With DFT-PBE, we obtain for ordered Sn<sub>0.5</sub>Ge<sub>0.5</sub> (Cm) (-0.5% biaxial strain in the (001) plane) a maximum distance from Ge to its first-shell neighbors of 3.363 Å and an out-of-plane strain normal to (001) of 0.523 %.

Calculations on BaHfSiCl (R3m) with PW91 (remark: doubtful: it includes the strain energy of another functional's geometry) yield an E<sub>form</sub> of -0.75 eV per atom.

With DFT (LDA), we obtain for Pt<sub>2</sub>InP (Pmn2<sub>1</sub>) (+2% uniaxial strain along [001], other dimensions held) a N(E) within ~0.2 eV of E<sub>F</sub> of 0.306 states/eV per atom.

Calculations on ZrNbCN (P4mm) (+1.5% uniaxial strain along [001]) with DFT-r2SCAN yield a N(E) within ~0.4 eV of E<sub>F</sub> of 0.371 states/eV per atom and a uniaxial stress (+ tensile, − compressive) of 7.090 GPa.

With DFT-PBE, we obtain for Y2TaNbO8 (P2) (at 4 GPa) a calculated direct band gap of 3.820 eV.

With DFT (LDA), we obtain for ScGaAlN3 (P3m1) (+3.6% shear strain between [1-100] and [11-20]) an electron effective mass m* of 0.44 mₑ.

Calculations on CoNiAsI (P3m1) with DFT-PBEsol yield a N(E) within ~0.2 eV of E<sub>F</sub> of 0.866 states/eV per atom and a mean magnitude of the group velocity on the Fermi surface of 3.130 10⁵ m/s.

Calculations on fluorite cadmium fluoride (Fm-3m) (at 4 GPa) with DFT-PBEsol yield a direction-averaged hole mass m<sub>h</sub> (harmonic mean) of 2.792 mₑ.

Calculations on ordered Sc<sub>0.5</sub>Ga<sub>0.5</sub>N (P3m1) with DFT (LDA) (remark: without LO-TO splitting) yield a highest optical phonon frequency at Γ of 632 1/cm.

Calculations on Cu<sub>7</sub>Al<sub>2</sub>Ga<sub>2</sub> (P-6m2) (+1% uniaxial strain along [1-100]) with PET-MAD-S 1.6 (machine-learned potential) yield an energy difference ΔE with respect to the unstrained lattice of 0.658 meV per atom and a uniaxial stress (+ tensile, − compressive) of 1.655 GPa.

With DFT-PBEsol, we obtain for willemite-II Si3N4 (I-43d) (+1% uniaxial strain along [111]) (remark: without LO-TO splitting) a highest optical phonon frequency at Γ of 915 1/cm. As measured, unstrained Si3N4 (beta, P63/m) has a highest zone-centre phonon of 1045 cm⁻¹ (ceramic, 300 K, micro-Raman).

Calculations on RuNiSi<sub>2</sub> (P2<sub>1</sub>) (-0.8% biaxial strain in the (100) plane) with DFT (LDA) yield a volume per atom of 11.7 Å^3/atom.

With HSE06@PBE, we obtain for SrHfO<sub>3</sub> (strontium hafnate) (Cmcm) a calculated band gap of 5.80 eV. Experimentally, SrHfO3 (cubic perovskite, Pm-3m) has a band gap of 6.1 eV.

Calculations on HfGeSi (Fdd2) (at 1.5 GPa) with DFT-r2SCAN yield a N(E) within ~0.2 eV of E<sub>F</sub> of 0.289 states/eV per atom.

With DFT-PBE, we obtain for a nanosheet of NbMoSe<sub>2</sub>Te<sub>2</sub> (-1.5% biaxial strain in its plane) a N(E) within ~0.2 eV of E<sub>F</sub> of 0.492 states/eV per atom, an energy difference ΔE with respect to the unstrained lattice of 3.807 meV per atom and an average in-plane stress (tensile positive) of -1.197 N/m.

Calculations on Al<sub>7</sub>P<sub>3</sub>As<sub>4</sub> (C2) (+1% biaxial strain in the (001) plane) with SevenNet-l3i5 (machine-learned potential) yield an energy difference ΔE with respect to the unstrained lattice of 1.669 meV per atom and a mean in-plane stress σ<sub>∥</sub> (positive = tensile) of 1.199 GPa.

With DFT-PBE, we obtain for a nanosheet of ScSbSe<sub>2</sub>Te a calculated direct band gap of 1.353 eV.

Calculations on Ag7Cd (Cmmm) (+1% biaxial strain in the (010) plane) with DFT-PBEsol (remark: doubtful) yield an energy difference ΔE with respect to the unstrained lattice of 1.147 meV per atom.

Calculations on Tl<sub>2</sub>VCS (P-6m2) with RPBE yield a magnetization M of 0.19 μB/atom.

Calculations on Zn<sub>2</sub>GeO<sub>3</sub> (P3m1) with DFT (LDA) yield an electron effective mass m* of 0.77 mₑ.

Calculations on Ta<sub>2</sub>MoHg (Fm-3m) (at 8 GPa) with DFT (LDA) yield a volume per atom of 16.5 Å^3/atom.

With DFT (LDA), we obtain for ordered Sn<sub>0.25</sub>Si<sub>0.75</sub>O<sub>2</sub> (P3m1) a direction-averaged hole mass m<sub>h</sub> (harmonic mean) of 2.131 mₑ.

Calculations on Mg<sub>2</sub>ZnO<sub>3</sub> (P-3m1) with LDA (VWN) yield a calculated direct band gap of 3.189 eV.

Calculations on ZrTiN2 (P4/mmm) with LAK yield a volume per atom of 11.2 Å^3/atom.